First-principles data

## Na2CdGe2S6 (Cc), on the r2SCAN structure
G₀W₀@r²SCAN, plus r²SCAN's shift by spin-orbit coupling results
computed minimum direct band gap: 4.07 eV

## rock-salt BaTe
r²SCAN0 results
computed minimum direct band gap: 3.62 eV

## KCu4AsS4 (P21)
B3LYP results
remark: it relaxed far from the starting structure
computed minimum direct band gap: 2.96 eV

## spinel CdIn<sub>2</sub>O<sub>4</sub> (Fd-3m, #227), on the r2SCAN structure
DD-RSH-CAM with spin-orbit coupling results
computed minimum direct band gap: 3.70 eV

## γ-CsPbI<sub>3</sub>, on the r2SCAN+rVV10 structure
an optimally tuned hybrid with spin-orbit coupling results
computed minimum direct band gap: 1.85 eV

## Ti<sub>3</sub>O<sub>5</sub>(OH)<sub>2</sub> (C2/m, #12), on the r2SCAN+rVV10 structure
DD-RSH-CAM results
computed minimum direct band gap: 6.47 eV
experiment: Ti3O5(OH)2 (layered trititanate, C2/m): band gap = 3.65 eV (nanostructure, UV-vis diffuse reflectance)

## rhombohedral Bi<sub>2</sub>Te<sub>3</sub>
r²SCANh results
computed minimum direct band gap: 1.28 eV
experiment: smallest direct gap = 0.18 eV

## RbFeMo<sub>2</sub>O<sub>8</sub> (P-3m1, #164)
DFT-HSE06 results
computed minimum direct band gap: 3.94 eV